Simulation summary

| Formula | Space group | System | Functional | Remark | Result | experimental value |
|---|---|---|---|---|---|---|
| rhombohedral Cd$_2$SSe | R$\bar{3}$m, No. 166 | +1.6% biaxial strain in the (0001) plane | PBE | - | ε$_⊥$ (normal to the (0001) plane) -1.420 % | - |
| 2H-silicon carbide | P6$_3$mc, No. 186 | started as wurtzite | PET-MAD-S 1.6 (machine-learned potential) | - | total energy with respect to the P63mc structure (form 1) 8.72 meV/atom | - |
| wurtzite ZnS | P63mc | -2% biaxial strain in the (0001) plane | PBE | without LO-TO splitting | highest-frequency Γ mode without LO–TO splitting 328 cm^-1 | unstrained ZnS (F-43m): highest zone-centre phonon = 278 cm⁻¹ (at 16 K, by Raman scattering) |
| rhombohedral Ga$_2$Al$_3$As$_4$P | R3m, No. 160 | - | PBE+D3(BJ) | - | CBM effective mass 0.10 m₀ | - |
| Ru2Cl3I3 | Amm2 | - | PET-OMat-S (machine-learned potential) | doubtful: it includes the strain energy of another functional's geometry | formation energy from the elements -0.46 eV atom⁻¹ | - |
| TiPtS4 | P2/m | - | PBE+D3(BJ) | - | calculated bandgap energy 0.26 eV | - |
| rhombohedral YAlO$_3$ (yttrium orthoaluminate) | R$\bar{3}$c, No. 167 | - | PBEsol | doubtful | lowest Γ-point phonon frequency excluding acoustic modes (imaginary reported as negative) 12.24 cm^-1 | - |
| tetragonal HfSiO$_4$ (hafnium silicate) | I4$_1$/a, No. 88 | on the lattice of HfGeO4 | RPBE | - | calculated E$_g$^dir 4.604 eV | - |
| monoclinic Lu$_4$O$_3$Te$_3$ | Cm, No. 8 | - | HSE06@PBE | - | calculated E$_g$^dir 1.705 eV | - |
| rhombohedral MgRuSb$_2$ | R3m, No. 160 | - | LDA | - | near-Fermi-level density of states (DOS, window half-width ≈ 0.2 eV) 0.669 states/eV per atom; average v$_F$ 4.397 10⁵ m/s | - |
| trigonal PbSi$_5$C$_6$ | P31m, No. 157 | - | GFN1-xTB (tight binding) | - | bulk elastic modulus 186 GPa | - |
| VTe$_2$ (vanadium ditelluride) | - | two-dimensional crystal, on the lattice of MoTe2 | HSE06 | - | total magnetic moment per atom 0.33 μB/atom | - |